DFT results

1. Ca₅S₃Cl₄ (C2/m, #12): DFT-r2SCAN E_f -2.56 eV atom⁻¹
2. Ba₃Dy₄O₉ (R3, #146): DFT-r2SCAN volume 17.0 Å^3/atom; vs lab value: volume 17.13 Å³/atom (diffraction)